{"formula": "2H graphite (C)", "case": "ε_biax = +0.5% in the (0001) plane", "xc": "rev-vdW-DF2", "Hill shear modulus [GPa]": 119.7, "modulus of elasticity (Hill average) [GPa]": 285.0, "elastic constant C11 [GPa]": 1033, "elastic constant C12 [GPa]": 165.4, "elastic constant C13 [GPa]": -7.14, "elastic constant C33 [GPa]": 42.52, "measured": "unstrained C (P63/mmc): C12 139 GPa (single crystal, 300 K); unstrained C (graphite, P63/mmc): shear modulus 9.7 GPa (polycrystal, 298 K, isotropic graphite, extrapolated to zero porosity), Young's modulus 1000 GPa (single crystal, whisker, tensile modulus along whisker axis), C11 1060 GPa (velocity of sound), C13 15 GPa (velocity of sound), C33 36.5 GPa (single crystal, 293 K)"}
{"formula": "rhombohedral Al2NP", "sg": "R-3m", "xc": "PET-OMAD-S (machine-learned potential)", "Hill shear modulus [GPa]": 53.87, "modulus of elasticity (Hill average) [GPa]": 145.1, "elastic constant C11 [GPa]": 206.0, "elastic constant C12 [GPa]": 159.6, "elastic constant C13 [GPa]": 89.34, "elastic constant C33 [GPa]": 336.1}
{"formula": "trigonal AgCuTi", "sg": "P3m1", "xc": "PET-OMat-S (machine-learned potential)", "Hill shear modulus [GPa]": 32.34, "modulus of elasticity (Hill average) [GPa]": 87.94, "elastic constant C11 [GPa]": 151.8, "elastic constant C12 [GPa]": 88.44, "elastic constant C13 [GPa]": 67.07, "elastic constant C33 [GPa]": 190.7}
{"formula": "anatase TiO2", "xc": "PBEsol", "Hill shear modulus [GPa]": 57.15, "modulus of elasticity (Hill average) [GPa]": 155.8, "elastic constant C11 [GPa]": 357.7, "elastic constant C12 [GPa]": 153.4, "elastic constant C13 [GPa]": 148.8, "measured": "TiO2 (phase not stated): shear modulus 111 GPa; TiO2 (rutile, P42/mnm): Young's modulus 283 GPa (ceramic)"}
{"formula": "orthorhombic WMoIrAg", "sg": "Pmm2", "xc": "PET-OMat-S (machine-learned potential)", "Hill shear modulus [GPa]": 99.75, "modulus of elasticity (Hill average) [GPa]": 263.3, "Poisson's ratio (Hill)": 0.320, "polycrystalline P-wave velocity [km/s]": 4.942, "isotropic aggregate VS [km/s]": 2.544, "ΘD (elastic) [K]": 339.3}
{"formula": "LuCdGe", "sg": "P63mc", "xc": "MACE-MPA-0 (machine-learned potential)", "remark": "doubtful: it relaxed to a cell whose proportions differ from the given one's by over 8%", "Hill shear modulus [GPa]": 27.31, "modulus of elasticity (Hill average) [GPa]": 71.47, "elastic constant C11 [GPa]": 103.0, "elastic constant C12 [GPa]": 54.80, "elastic constant C13 [GPa]": 47.61, "elastic constant C33 [GPa]": 69.40}
{"formula": "tetragonal LaAgPb2", "sg": "P4/nmm", "xc": "PET-OMAD-S (machine-learned potential)", "Hill shear modulus [GPa]": 19.80, "modulus of elasticity (Hill average) [GPa]": 52.65, "elastic constant C11 [GPa]": 78.57, "elastic constant C12 [GPa]": 43.18, "elastic constant C13 [GPa]": 39.20, "elastic constant C33 [GPa]": 65.53}
{"formula": "LiF", "sg": "Fm-3m", "xc": "PBE", "Hill shear modulus [GPa]": 46.74, "modulus of elasticity (Hill average) [GPa]": 113.9, "elastic constant C11 [GPa]": 110.0, "elastic constant C12 [GPa]": 46.14, "elastic constant C44 [GPa]": 60.38, "measured": "shear modulus 51.5 GPa (isotropic-solid value), Young's modulus 116 GPa (cubic, polycrystal, 293 K), C11 113.97 GPa (NaCl type, single crystal, 298 K, adiabatic), C12 42.6 GPa (single crystal, 293 K, ultrasonic), C44 62.8 GPa (cubic, single crystal, 298 K)"}
{"formula": "CsCl-type TiRu", "xc": "PET-OMAD-S (machine-learned potential)", "Hill shear modulus [GPa]": 103.1, "modulus of elasticity (Hill average) [GPa]": 265.0, "elastic constant C11 [GPa]": 396.4, "elastic constant C12 [GPa]": 110.9, "elastic constant C44 [GPa]": 82.69, "highest Γ-point phonon frequency of the simulation cell [cm^-1]": 277.6}
{"formula": "antifluorite K2Se", "sg": "Fm-3m", "xc": "PBEsol", "Hill shear modulus [GPa]": 8.77, "modulus of elasticity (Hill average) [GPa]": 22.54, "elastic constant C11 [GPa]": 30.86, "elastic constant C12 [GPa]": 10.81, "elastic constant C44 [GPa]": 8.02}
{"formula": "marcasite-type FeSe2", "sg": "Pnnm", "xc": "PET-OMAD-S (machine-learned potential)", "Hill shear modulus [GPa]": 90.53, "modulus of elasticity (Hill average) [GPa]": 219.4, "Poisson's ratio (Hill)": 0.211, "polycrystalline P-wave velocity [km/s]": 5.763, "isotropic aggregate VS [km/s]": 3.486, "ΘD (elastic) [K]": 456.4, "measured": "Debye temperature 366 K (calorimetric, near 0 K, from T^3 law)"}
{"formula": "rhombohedral AlBNP", "sg": "R3m", "xc": "PBEsol", "Hill shear modulus [GPa]": 116.4, "modulus of elasticity (Hill average) [GPa]": 284.7, "elastic constant C11 [GPa]": 373.4, "elastic constant C12 [GPa]": 79.76, "elastic constant C13 [GPa]": 60.21}
{"formula": "half-Heusler LiCdN", "sg": "F-43m", "xc": "PET-OMat-S (machine-learned potential)", "Hill shear modulus [GPa]": 19.46, "modulus of elasticity (Hill average) [GPa]": 55.01, "elastic constant C11 [GPa]": 194.3, "elastic constant C12 [GPa]": 61.55, "elastic constant C44 [GPa]": 5.68, "Poisson's ratio (Hill)": 0.413}
{"formula": "B1 MgS", "xc": "PBEsol", "Hill shear modulus [GPa]": 54.99, "modulus of elasticity (Hill average) [GPa]": 133.6, "elastic constant C11 [GPa]": 153.0, "elastic constant C12 [GPa]": 40.53, "elastic constant C44 [GPa]": 54.16}
{"formula": "rhombohedral RbLuS2", "sg": "R-3m", "xc": "PET-OMAD-S (machine-learned potential)", "Hill shear modulus [GPa]": 22.82, "modulus of elasticity (Hill average) [GPa]": 57.97, "elastic constant C11 [GPa]": 68.26, "elastic constant C12 [GPa]": 23.56, "elastic constant C13 [GPa]": 26.72, "elastic constant C33 [GPa]": 91.58}
{"formula": "tetragonal Al2AsP", "sg": "P-4m2", "xc": "PBEsol", "Hill shear modulus [GPa]": 42.50, "modulus of elasticity (Hill average) [GPa]": 108.2, "highest Γ-point phonon frequency of the simulation cell [cm^-1]": 412.9, "AlAs–AlP mixing energy (F-43m endmembers as reference) [meV/atom]": 6.868, "Poisson's ratio (Hill)": 0.273, "polycrystalline P-wave velocity [km/s]": 6.663}
{"formula": "chalcopyrite CuGaSe2", "sg": "I-42d", "xc": "PBEsol", "Hill shear modulus [GPa]": 30.73, "modulus of elasticity (Hill average) [GPa]": 80.51, "elastic constant C11 [GPa]": 96.43, "elastic constant C12 [GPa]": 57.97, "elastic constant C13 [GPa]": 57.87, "elastic constant C33 [GPa]": 95.61}
{"formula": "cubic Ga4SbAs3", "sg": "P-43m", "xc": "PET-OMAD-S (machine-learned potential)", "Hill shear modulus [GPa]": 35.71, "modulus of elasticity (Hill average) [GPa]": 89.41, "elastic constant C11 [GPa]": 92.36, "elastic constant C12 [GPa]": 43.91, "elastic constant C44 [GPa]": 46.32, "Poisson's ratio (Hill)": 0.252}
{"formula": "ScYN2", "sg": "R3m", "xc": "PBE", "Hill shear modulus [GPa]": 34.86, "modulus of elasticity (Hill average) [GPa]": 95.62, "elastic constant C11 [GPa]": 186.2, "elastic constant C12 [GPa]": 96.24, "elastic constant C13 [GPa]": 85.30}
{"formula": "trigonal AuPd2In", "sg": "P-3m1", "xc": "PBEsol", "Hill shear modulus [GPa]": 31.52, "modulus of elasticity (Hill average) [GPa]": 88.16, "elastic constant C11 [GPa]": 151.0, "elastic constant C12 [GPa]": 123.2, "elastic constant C13 [GPa]": 135.3, "elastic constant C33 [GPa]": 280.1}
{"formula": "hexagonal AgCl", "sg": "P6_3mc", "xc": "PBEsol", "Hill shear modulus [GPa]": 2.42, "modulus of elasticity (Hill average) [GPa]": 7.10, "relative energy (rocksalt phase = 0) [meV/atom]": 16.66, "Poisson's ratio (Hill)": 0.469, "polycrystalline P-wave velocity [km/s]": 2.995, "isotropic aggregate VS [km/s]": 0.720, "measured": "AgCl (Fm-3m): shear modulus 7.1 GPa, Young's modulus 20 GPa; AgCl (rock salt, Fm-3m): Poisson's ratio 0.415 (293 K, Hill average of single-crystal constants, ultrasonic pulse), longitudinal speed of sound 3.132 km/s (293 K, Hill average of single-crystal constants, ultrasonic pulse), transverse speed of sound 1.206 km/s (300 K, Hill average of single-crystal constants, ultrasonic pulse)"}
{"formula": "B1 BaO", "case": "at a pressure of 3 GPa", "xc": "PBEsol", "Hill shear modulus [GPa]": 39.84, "modulus of elasticity (Hill average) [GPa]": 104.4, "elastic constant C11 [GPa]": 164.1, "elastic constant C12 [GPa]": 55.78, "elastic constant C44 [GPa]": 32.39, "measured": "BaO (Fm-3m) at ambient pressure: C11 125.7 GPa (single crystal, 293 K, ultrasonic), C12 48.1 GPa (single crystal, 293 K, ultrasonic); BaO (rock salt, Fm-3m) at ambient pressure: shear modulus 36.79 GPa (296 K, adiabatic, Hill average of single-crystal constants, ultrasonic pulse); BaO (rocksalt, Fm-3m) at ambient pressure: C44 34.4 GPa"}
{"formula": "trigonal InSc2N3", "sg": "P3m1", "xc": "PET-OMAD-S (machine-learned potential)", "Hill shear modulus [GPa]": 45.75, "modulus of elasticity (Hill average) [GPa]": 123.7, "elastic constant C11 [GPa]": 217.5, "elastic constant C12 [GPa]": 108.9, "elastic constant C13 [GPa]": 93.39, "elastic constant C33 [GPa]": 222.0}
{"formula": "A15 Ta3Sb", "xc": "PET-OMAD-S (machine-learned potential)", "Hill shear modulus [GPa]": 90.54, "modulus of elasticity (Hill average) [GPa]": 234.0, "elastic constant C11 [GPa]": 350.9, "elastic constant C12 [GPa]": 106.3, "elastic constant C44 [GPa]": 73.91, "Poisson's ratio (Hill)": 0.292}
{"formula": "chalcopyrite LiGaTe2", "case": "at a pressure of 1 GPa", "xc": "PET-OMAD-S (machine-learned potential)", "Hill shear modulus [GPa]": 13.09, "modulus of elasticity (Hill average) [GPa]": 34.75, "elastic constant C11 [GPa]": 44.70, "elastic constant C12 [GPa]": 25.76, "elastic constant C13 [GPa]": 28.74, "elastic constant C33 [GPa]": 46.72}
{"formula": "rutile-type IrO2", "case": "at a pressure of 3 GPa", "xc": "PET-OMAD-S (machine-learned potential)", "Hill shear modulus [GPa]": 98.59, "modulus of elasticity (Hill average) [GPa]": 266.6, "elastic constant C11 [GPa]": 333.0, "elastic constant C12 [GPa]": 292.7, "elastic constant C13 [GPa]": 213.5, "elastic constant C33 [GPa]": 646.5}
{"formula": "cubic RbAg3Cl4", "sg": "Pm-3m", "xc": "PET-OMAD-S (machine-learned potential)", "Hill shear modulus [GPa]": 10.12, "modulus of elasticity (Hill average) [GPa]": 27.73, "highest Γ-point phonon frequency of the simulation cell [cm^-1]": 282.8, "Poisson's ratio (Hill)": 0.370, "polycrystalline P-wave velocity [km/s]": 3.171, "isotropic aggregate VS [km/s]": 1.442}
{"formula": "Sc4S3N", "sg": "Pm-3m", "xc": "PET-OMAD-S (machine-learned potential)", "Hill shear modulus [GPa]": 76.57, "modulus of elasticity (Hill average) [GPa]": 188.3, "highest Γ-point phonon frequency of the simulation cell [cm^-1]": 409.5, "Poisson's ratio (Hill)": 0.230, "polycrystalline P-wave velocity [km/s]": 7.506, "isotropic aggregate VS [km/s]": 4.445}
{"formula": "cubic Fe", "sg": "Fm-3m", "xc": "PET-OMAD-S (machine-learned potential)", "Hill shear modulus [GPa]": 197.7, "modulus of elasticity (Hill average) [GPa]": 486.3, "elastic constant C11 [GPa]": 493.4, "elastic constant C12 [GPa]": 203.8, "elastic constant C44 [GPa]": 243.5, "Poisson's ratio (Hill)": 0.230, "measured": "Fe (Im-3m): shear modulus 81.6 GPa (293 K, soft), Young's modulus 210 GPa (99% Fe), Poisson's ratio 0.293 (293 K)"}
{"formula": "Ca2Si", "sg": "Fm-3m", "xc": "PBEsol", "Hill shear modulus [GPa]": 25.41, "modulus of elasticity (Hill average) [GPa]": 62.63, "elastic constant C11 [GPa]": 85.26, "elastic constant C12 [GPa]": 15.86, "elastic constant C44 [GPa]": 20.59}
{"formula": "TaRe2", "sg": "P-3m1", "xc": "PET-OMat-S (machine-learned potential)", "Hill shear modulus [GPa]": 120.3, "modulus of elasticity (Hill average) [GPa]": 316.4, "elastic constant C11 [GPa]": 457.2, "elastic constant C12 [GPa]": 220.3, "elastic constant C13 [GPa]": 194.5, "elastic constant C33 [GPa]": 431.9}
{"formula": "tetragonal Zn2SeO", "sg": "P-4m2", "xc": "PET-OMAD-S (machine-learned potential)", "Hill shear modulus [GPa]": 29.20, "modulus of elasticity (Hill average) [GPa]": 79.15, "highest Γ-point phonon frequency of the simulation cell [cm^-1]": 398.1, "Poisson's ratio (Hill)": 0.355, "polycrystalline P-wave velocity [km/s]": 4.767, "isotropic aggregate VS [km/s]": 2.260}